Computed values

Within DFT-r2SCAN, Cu2Ir3(10-11) (No. 166) (9.2 Å thick film) is found to have an average nearest-neighbour interatomic distance of 2.544 Å, a geometric slab thickness excluding atomic radii of 8.218 Å and a closest atom–atom distance of 2.497 Å.

HfMgZn(1 0 0) (No. 129) (6.4 Å thick film) was studied in optB88-vdW, where its work function Φ equals 3.74 eV.

Within DFT-r2SCAN, ordered GaP0.5Sb0.25As0.25 (No. 6) is found to have a K0 of 73 GPa.

Within PBEsol+D3(BJ), an ultrathin sheet of GeI2La2 (No. 166) (number of layers: 2) is found to have an IP of 4.74 eV.

A neutral titanium-on-indium antisite in BiInTi6 (No. 38) (32-atom host supercell, chemical potentials taken from the elemental phases) was studied in r2SCAN+SOC (remark: doubtful: it includes the strain energy of another functional's geometry), where its formation energy equals 0.90 eV.

HgS3Zn2(1 1 0) (No. 4) (7.6 Å thick film) was studied in DFT (LDA), where its IP equals 6.08 eV.

Within rVV10, an ultrathin sheet of monoclinic Te2V (No. 12) (number of layers: 2) (remark: doubtful) is found to have a work function Φ of 4.96 eV. As measured, Te2V (P-3m1) has a work function of 4.7 eV (film, 1 layer, (001) face, 300 K, synchrotron photoemission).

Within DFT-HSE06, NbSi6Ti2(0 0 1) (No. 21) (19.7 Å thick film) is found to have a theoretical VBM–CBM gap of 0.00 eV.

Within rMS-RPBEl, a neutral iridium vacancy defect (site 2 of 3) in B4Ir5Sc2 (No. 69) (33-atom host supercell, chemical potentials taken from the elemental phases) (remark: doubtful: it includes the strain energy of another functional's geometry) is found to have a formation energy of 2.76 eV.

A neutral palladium-on-antimony antisite (8-fold site) in CePdSb2 (No. 129) (32-atom host supercell, chemical potentials taken from the elemental phases) was studied in DFT-HSE06 (remark: doubtful: it includes the strain energy of another functional's geometry), where its formation energy equals 0.00 eV.

Within HISS, NO5Sc5(1 0 0) (No. 12) (14.0 Å thick film) (remark: doubtful: it includes the strain energy of another functional's geometry) is found to have a surface energy per unit area of 2.47 J m-2.

A neutral scandium vacancy defect (14-fold site) in Mg5Sc3 (No. 139) (Mg-rich limit, 32-atom supercell) was studied in DFT-PBEsol, where its formation energy equals 1.09 eV.

Y substituting for Ca in BaCa (R-3m) (1 in 16) was studied in DFT-HSE06, where its energy of substitution equals 0.77 eV.

Within DFT-HSE06, ordered SrS0.25Te0.5Se0.25 (No. 65) is found to have an average volume per atom of 33.6 Å³ per atom.

A neutral gallium vacancy defect (site 1 of 6) in As7Ga6In (No. 160) (42-atom supercell) was studied in DFT-r2SCAN, where its mean outward relaxation of the nearest neighbours around the defect equals -0.177 Å and its max. displacement of host atoms equals 0.202 Å.

Within DFT-HSE06, Cu2FeInSe4 (No. 121) is found to have a maximum spin magnetic moment on a single atom of 3.816 μ_B.

CoSc4 (No. 87) was studied in GAM, where its theoretical VBM–CBM gap equals 0.00 eV.

BaMg2Au (R3m) was studied in DFT-r2SCAN, where its average volume per atom equals 30.3 Å³ per atom.

Within rMS-RPBEl, ZrTiTa3Si4 (P21) is found to have a D(E) averaged from about 0.4 eV below to about 0.4 eV above EF of 0.383 states/eV per atom.

Within RS-DDH, a copper atom occupying a manganese lattice site in βII-Li2MnO4Si (1/4 substitution) is found to have a theoretical electronic gap between occupied and empty levels of 3.353 eV, a net spin magnetisation per cell of 16 μ_B and a maximum spin magnetic moment on a single atom of 4.299 μ_B.

Within DFT-r2SCAN, a neutral Y interstitial in Y8CSe3S4 (R-3m) (32-atom cell) is found to have a max. displacement of host atoms of 1.050 Å.

Within DFT-r2SCAN, MoPt4Rh4(1 0 0) (No. 139) (12.2 Å thick film) is found to have an average nearest-neighbour interatomic distance of 2.660 Å, a geometric slab thickness excluding atomic radii of 10.78 Å and a closest atom–atom distance of 2.563 Å.

Within rev-vdW-DF2, Sb2Se3Te2 (No. 12) is found to have a formation energy from the elements of -0.05 eV/atom.

The (110) surface of V3Mn (Fm-3m) (4.1 Å film) was studied in DFT-r2SCAN, where its work function Φ equals 4.62 eV.